{"formula": "Zr3Sc", "sg": "Pm-3m, #221", "xc": "LDA (VWN)", "calculated energy band gap [eV]": 0.0}
{"formula": "cubic GaP", "xc": "GW (G₀W₀@PBE)", "calculated energy band gap [eV]": 2.2, "measured": "band gap 2.25 eV (zincblende, indirect)"}
{"formula": "TiMoN2", "sg": "Imm2, #44", "case": "(001)-plane biaxial strain: -2.4%, cell clamped out of plane", "xc": "PBE", "calculated energy band gap [eV]": 0.0}
{"formula": "GaAlNAs", "sg": "P3m1, #156", "xc": "r²SCAN", "calculated energy band gap [eV]": 0.0}
{"formula": "AgCuTi", "sg": "P3m1, #156", "xc": "WC", "calculated energy band gap [eV]": 0.0}
{"formula": "Ag", "sg": "Fm-3m", "case": "at 5 GPa", "xc": "PBEsol", "calculated energy band gap [eV]": 0.0, "measured": "Ag (Fm-3m) at ambient pressure: band gap 0 eV (a metal, no gap)"}
{"formula": "ordered Ga0.25Al0.75N", "sg": "I-42m, #121", "xc": "AM05", "calculated energy band gap [eV]": 3.3, "measured": "Ga0.25Al0.75N (alloy, wurtzite, P63mc): band gap 5.25 eV (film, 300 K, deep-UV photoluminescence)"}
{"formula": "galena (PbS)", "xc": "GW (G₀W₀@PBE)", "calculated energy band gap [eV]": 0.8, "measured": "band gap 0.41 eV (direct)"}
{"formula": "w-BN", "sg": "P63mc", "xc": "PBEsol", "calculated energy band gap [eV]": 4.9, "measured": "BN (phase not stated): band gap 5.9 eV (298 K)"}
{"formula": "KLiSe", "sg": "P4/nmm, #129", "case": "+1.5% (110) biaxial strain", "xc": "LDA", "calculated energy band gap [eV]": 2.3}
{"formula": "Cu2O", "sg": "Pn-3m", "case": "at 16 GPa", "xc": "PW91", "calculated energy band gap [eV]": 0.8, "measured": "Cu2O (cubic, Pn-3m) at ambient pressure: band gap 2.17 eV (298 K)"}
{"formula": "rock-salt SrSe", "sg": "Fm-3m", "case": "at 4 GPa", "xc": "PBEsol", "calculated energy band gap [eV]": 1.8, "measured": "SrSe (NaCl type, Fm-3m) at ambient pressure: band gap 3.81 eV (single crystal, 2 K, indirect, X conduction band to Gamma valence band)"}
{"formula": "rock-salt SrS", "sg": "Fm-3m", "case": "+3.6% biaxial strain in the (001) plane, other dimensions held", "xc": "GLLB-SC", "calculated energy band gap [eV]": 5.0, "measured": "unstrained SrS (Fm-3m): band gap 4.1 eV (298 K)"}
{"formula": "ScSe", "sg": "Fm-3m, #225", "case": "same cell size and shape as LaSe", "xc": "PBEsol", "calculated energy band gap [eV]": 0.0}
{"formula": "cubic Rb2TeBr6", "xc": "HSE06@PBE", "calculated energy band gap [eV]": 2.5, "measured": "optical gap 2.07 eV (powder, UV-visible absorption edge)"}
{"formula": "low quartz (SiO2)", "case": "(0001)-plane biaxial strain: +3%, cell clamped out of plane", "xc": "HSE06@PBE", "calculated energy band gap [eV]": 7.5, "measured": "unstrained SiO2 (hexagonal, P3121): band gap 8.9 eV (direct)"}
{"formula": "cubic BAs", "sg": "F-43m", "xc": "r²SCAN", "calculated energy band gap [eV]": 1.4, "measured": "band gap 1.82 eV (cubic (zinc blende), single crystal, 300 K, UV-visible absorption)"}
{"formula": "In3P2Sb", "sg": "I-4m2, #119", "xc": "HSE06", "calculated energy band gap [eV]": 0.7}
{"formula": "NbRuPtCu", "sg": "P4mm, #99", "case": "same cell size and shape as NbRuPtAl", "xc": "LDA", "calculated energy band gap [eV]": 0.0}
{"formula": "In2NP", "sg": "P-4m2, #115", "case": "same cell size and shape as In2NAs", "xc": "WC", "calculated energy band gap [eV]": 0.0}
{"formula": "NaO3Br", "sg": "R3m, #160", "xc": "HSE06", "calculated energy band gap [eV]": 4.9, "measured": "NaO3Br (P213): optical gap 4.85 eV (single crystal, fundamental absorption, indirect transitions, optical absorption)"}
{"formula": "zinc-blende SiC", "case": "-0.5% (001) biaxial strain", "xc": "HSEsol", "calculated energy band gap [eV]": 2.1, "measured": "unstrained SiC (3C, F-43m): band gap 2.2 eV (bulk)"}
{"formula": "SnZn2O3", "sg": "I4/mmm, #139", "xc": "PBEsol", "calculated energy band gap [eV]": 0.0}
{"formula": "zinc-blende AlP", "sg": "F-43m, #216", "case": "+1.6% (110) biaxial strain", "xc": "GW (G₀W₀@LDA)", "calculated energy band gap [eV]": 2.3, "measured": "unstrained AlP (F-43m): band gap 2.45 eV (300 K, indirect)"}
{"formula": "alpha-AlF3", "case": "under an applied pressure of 2.5 GPa", "xc": "mBJ", "calculated energy band gap [eV]": 11.5, "measured": "AlF3 (R-3c) at ambient pressure: band gap 11.0 eV (approximate value)"}
{"formula": "WC-type TaC", "xc": "LDA", "calculated energy band gap [eV]": 0.0}
{"formula": "InAlPAs", "sg": "P3m1", "case": "+1.5% biaxial strain in the (0001) plane", "xc": "HSE06@PBE", "calculated energy band gap [eV]": 1.9}
{"formula": "β-NaN3", "xc": "HSE06@PBE", "calculated energy band gap [eV]": 5.3}
{"formula": "CaZn2P2", "sg": "P-3m1, #164", "case": "uniaxial strain ε = -3% along [0001]", "xc": "HSE06@PBE", "calculated energy band gap [eV]": 1.3}
{"formula": "half-Heusler TiNiSn", "case": "under an applied pressure of 5 GPa", "xc": "GW (G₀W₀@PBE)", "calculated energy band gap [eV]": 0.7}
{"formula": "ordered ScSe0.5S0.5", "sg": "P4/mmm, #123", "xc": "LDA", "calculated energy band gap [eV]": 0.0}
{"formula": "ordered MoAs0.5Sb0.5", "sg": "P-6m2, #187", "xc": "PBE", "calculated energy band gap [eV]": 0.0}